Calculated properties

Q: What does MEAM (force field) give for Pd5 Ti3 in P4/mmm?
A: The V/N is 15.2 Å3/atom.

Q: What does MACE-MPA-0 (machine-learned potential) give for As1 Fe3 Pt3 Sb2 in P-6 (remark: doubtful: it relaxed to a cell whose proportions differ from the given one's by over 8%)?
A: The V/N is 16.7 Å3/atom.

Task: estimate the MACE-MPA-0+D3(BJ) (machine-learned potential) result for Cu2 K1 O4 Rb1 in Amm2 (remark: doubtful: it relaxed to a cell whose proportions differ from the given one's by over 8%).
Answer: V/N 18.1 Å3/atom

Q: What does PBEsol give for Ge1 Mg3 P6 Si2 in P31m?
A: The V/N is 21.5 Å3/atom.

In the lab, CdS (P63mc) shows a volume of 25.12 Å³/atom (diffraction).
Q: What does PBE give for hexagonal cadmium monosulfide?
A: The V/N is 26.1 Å3/atom.

Task: estimate the PBEsol result for Hg4Zn2Se3Te3 in Pm.
Answer: V/N 29.4 Å3/atom

Measurements on Pd1 Zn1 (P4/mmm) find a volume of 14.06 Å³/atom (diffraction).
Task: estimate the SevenNet-0 (machine-learned potential) result for Pd1 Zn1 in R-3m.
Answer: V/N 15.1 Å3/atom

Task: estimate the MACE-MPA-0 (machine-learned potential) result for Cd2 S1 Se1 in P4/mmm.
Answer: V/N 22.3 Å3/atom

Q: What does PBEsol give for Hf4 N6 Ti1 Zr1 in C2/m?
A: The V/N is 11.1 Å3/atom.

Measurements on CsI3 (Pnma) find a volume of 47.45 Å³/atom (diffraction).
Q: What does MACE-MPA-0 (machine-learned potential) give for caesium triiodide in Pnma?
A: The V/N is 53.7 Å3/atom.

Q: What does PBE give for Li8SbAsV2O12 in C2 (remark: not the ground state)?
A: The V/N is 9.3 Å3/atom.

Task: estimate the PBEsol result for Ba4 Se1 Te3 in Pm-3m.
Answer: V/N 40.5 Å3/atom

Task: estimate the PBE+D3(BJ) result for S4 Se2 W3 in Cm.
Answer: V/N 18.2 Å3/atom

Experimentally, Ta2C (P-3m1) has a volume of 13.77 Å³/atom (293 K, diffraction).
Q: What does MACE-MPA-0 (machine-learned potential) give for ditantalum carbide in Fd-3m?
A: The V/N is 13.8 Å3/atom.

Task: estimate the SevenNet-0 (machine-learned potential) result for Co2Pd in Immm (remark: doubtful: it relaxed to a cell whose proportions differ from the given one's by over 8%).
Answer: V/N 12.8 Å3/atom

Q: What does r2SCAN give for In1 N2 Sc1 in P4/mmm?
A: The V/N is 12.1 Å3/atom.

Experimentally, ZrCl4 (P2/c) has a volume of 27.82 Å³/atom (diffraction).
Task: estimate the PBE+D3(BJ) result for zirconium chloride in P2/c (remark: doubtful).
Answer: V/N 27.2 Å3/atom

Task: estimate the r2SCAN result for Al2 K1 Na1 Te4 in I422.
Answer: V/N 31.2 Å3/atom

Task: estimate the rigid-ion Morse (force field) result for zinc metagermanate ilmenite.
Answer: V/N 9.7 Å3/atom

Q: What does r²SCAN+D3(BJ)-ATM give for In2SeS in P3m1?
A: The V/N is 28.1 Å3/atom.

Task: estimate the PET-OMAD-S (machine-learned potential) result for Mg7 Zn1 in P-6m2.
Answer: V/N 21.0 Å3/atom

Task: estimate the rigid-ion Morse (force field) result for Ge2 O8 Si1 Ti1 in Pmmn.
Answer: V/N 9.4 Å3/atom

In experiments on Ag1 Al1 (R-3m), the volume is 17.18 Å³/atom (diffraction).
Task: estimate the PET-OMat-S (machine-learned potential) result for Ag1 Al1 in P-3m1.
Answer: V/N 17.1 Å3/atom

Q: What does SevenNet-l3i5 (machine-learned potential) give for La1 O8 Sc1 Ta2 in C222?
A: The V/N is 15.2 Å3/atom.